DFT results

ordered Sn₀.₅Si₀.₂₅Ge₀.₂₅O₂ (Pmmm), +2% biaxial strain parallel to (001)
functional: PET-OMAD-S (machine-learned potential)
volume: 10.8 Å3/atom

ordered In₀.₅Ga₀.₅P (P3m1)
functional: vdW-DF
volume: 25.2 Å3/atom

CoMnS₂ (R3̄m)
functional: DFT-PBEsol
volume: 13.5 Å3/atom

VNbO4 (Cmmm), +1.2% biaxial strain in the (001) plane
functional: MACE-MPA-0 (machine-learned potential)
volume: 11.8 Å3/atom

Mo₂W (Fmmm), ε_[010] = -1%, uniaxial
functional: DFT-PBE
volume: 15.9 Å3/atom

layered perovskite Ti₃La₂Na₂O₁₀
functional: DFT-PBEsol
volume: 12.3 Å3/atom
observed: volume = 12.36 Å³/atom (diffraction)

ordered AlTa₀.₅Nb₀.₅O₄ (Cm), -1% biaxial strain parallel to (010)
functional: DFT-PBE
volume: 11.9 Å3/atom

ordered In₀.₂₅Ga₀.₇₅P (R3m), -3% biaxial strain parallel to (0001)
functional: DFT-PBEsol
volume: 20.4 Å3/atom